First-principles data

Au2Bi2ZrO4Se2 [I4/mmm] by r2SCAN+rVV10 → hole conductivity effective mass (directional harmonic mean) 0.502 m_e
ramsdellite-type O₂Ti by hybrid DFT (HSE06) → lattice parameter along the a axis 9.428 Å, lattice parameter b 2.954 Å, c-axis length 4.893 Å, D_calc 3.893 g cm⁻³, average distance from each atom to its closest neighbor 1.884 Å, minimum distance from Ti to its nearest neighbors 1.877 Å; vs experiment: a = 9.459, b = 2.958, c = 4.902 Å (diffraction, on the paper's own axes), density = 3.87 g/cm³ (O2Ti-R (ramsdellite))
monoclinic C₅H₅ClIN [P2₁/m] by HSE06+D3 → volume 14 A^3/atom; vs experiment: volume = 14.63 Å³/atom (295 K, diffraction)
tetragonal Ta₄V [I4/m] by optB86b-vdW → calculated energy gap 0.0 eV
trigonal AuInNi₈Sn₂ [P3m1] by hybrid DFT (HSE06) → volume 13 A^3/atom
tetragonal FeGa₃Ir₂ [P4/mmm], same cell size and shape as FeCo₂Ga₃ by hybrid DFT (HSE06) → calculated energy gap 0.0 eV
tetragonal AsIn₃N₂ [I-4m2] by WC → electronic density of states near the Fermi level (within about 0.2 eV) 0.168 states/eV per atom
tetragonal Ag₃K₂LiO₈V₂ [P-4], -2% biaxial strain parallel to (001) by PET-OMat-S+D3(BJ) (machine-learned potential) → ΔE vs. the undeformed cell 1.537 meV atom⁻¹, average in-plane stress (σ_xx + σ_yy)/2 (tensile > 0) -0.724 GPa
Pd2Pt7AuAg [Cm], -0.5% biaxial strain in the (010) plane by MACE-MPA-0 (machine-learned potential) → ΔE vs. the undeformed cell 0.370 meV atom⁻¹, average in-plane stress (σ_xx + σ_yy)/2 (tensile > 0) -0.771 GPa
monoclinic Cl₉Cs₄I₃Pb₄ [Pm] by M05-2X → calculated smallest direct gap 5.975 eV
rhombohedral C₂SiV [R3m] by DFT (PBEsol) → ΔE_f 0.1 eV per atom
tetragonal Ba₂BiCa₂PS [I4mm] by MACE-MPA-0+D3(BJ) (machine-learned potential) → volume 33 A^3/atom
orthorhombic CoGa₂Hf [Cmcm] by SevenNet-0 (machine-learned potential) → volume 15 A^3/atom; vs experiment: CoGa2Hf (I4mm): volume = 15.17 Å³/atom (diffraction)
rhombohedral BiAlO3 [R3c], -2.4% uniaxial strain along [11-20] by DFT (PBEsol) → average electron effective mass 0.37 m_e
monoclinic FGaN [C2/m] by MVS → average electron effective mass 0.84 m_e
rhombohedral NOSn₆ [R-3] by r2SCAN+rVV10 → calculated energy gap 0.0 eV
rhombohedral F₆GaTl [R-3] by hybrid DFT (HSE06) (remark: doubtful) → hole conductivity effective mass (directional harmonic mean) 2.812 m_e
trigonal AsB₂Ga₂N₃ [P3m1] by r2SCAN+rVV10 → electronic density of states near the Fermi level (within about 0.2 eV) 0.219 states/eV per atom
rhombohedral Al₃Ga₂In₂P₇ [R3m] by DFT (PBEsol) → lattice parameter along the a axis 3.941 Å, c-axis length 67.80 Å, D_calc 3.643 g cm⁻³, average distance from each atom to its closest neighbor 2.382 Å
orthorhombic CuPd₅ [Cmmm] by DFT (r2SCAN) → lattice parameter along the a axis 3.866 Å, lattice parameter b 11.64 Å, c-axis length 3.854 Å, D_calc 11.41 g cm⁻³, average distance from each atom to its closest neighbor 2.705 Å
trigonal Br₆HgSbTl [P312] by vdW-DF3-opt2 → average electron effective mass 0.89 m_e
monoclinic ClF₂NaSn [P2₁/m] by DFT (LDA) (remark: doubtful: it includes the strain energy of another functional's geometry) → ΔE_f -2.3 eV per atom
BaSrGa6AlIn [Imm2], +2% biaxial strain in the (010) plane by PET-MAD-S 1.6 (machine-learned potential) → ΔE vs. the undeformed cell 5.502 meV atom⁻¹, average in-plane stress (σ_xx + σ_yy)/2 (tensile > 0) 1.872 GPa
monoclinic AsB₄Ga₈PSb₁₀ [Cm] by DFT (r2SCAN) → ΔE_f 0.0 eV per atom
orthorhombic Hf₃OP [Cmcm], same cell size and shape as Hf₃PN by DFT (r2SCAN) → bulk modulus K 182 GPa
Sc2CI2 [P-3m1] by rev-vdW-DF2 → ΔE_f -1.2 eV per atom
trigonal As₂Hf₃Sb₂Zr [P-3m1], ordered P-3m1 structure with 20% unlike-atom pairs by hybrid DFT (HSE06) → electronic density of states near the Fermi level (within about 0.4 eV) 0.222 states/eV per atom
rhombohedral Co₂Fe₂In [R-3m] by DFT (PBEsol) → C44 59.13 GPa, isotropic Poisson ratio (VRH) 0.335, longitudinal wave speed c_L in a polycrystal 5.362 km s⁻¹, speed of sound (shear waves, polycrystal) 2.673 km s⁻¹, Debye temperature from elastic constants 384.7 K
monoclinic Co₇Fe₂Pt₃ [Cm] by DFT (PBEsol) → minimum distance from Co to its nearest neighbors 2.397 Å, maximum first-shell bond length around cobalt 2.804 Å
tetragonal B₂CaFe₂ [I4/mmm] by SevenNet-l3i5 (machine-learned potential) → Voigt–Reuss–Hill shear modulus 51.86 GPa, isotropic Young's modulus in the Voigt–Reuss–Hill (VRH) scheme 127.3 GPa, largest normal-mode wavenumber at the simulation cell's Brillouin-zone center 588.5 1/cm, isotropic Poisson ratio (VRH) 0.227, longitudinal wave speed c_L in a polycrystal 5.804 km s⁻¹, speed of sound (shear waves, polycrystal) 3.449 km s⁻¹
orthorhombic BiInO₃ [Pcca] by hybrid DFT (HSE06) → calculated energy gap 2.6 eV
orthorhombic Cd₅GaMn₂ [Pbam], same cell size and shape as Mn₂Zn₅Ga by r2SCAN+rVV10 → net magnetization 0.7 μB per atom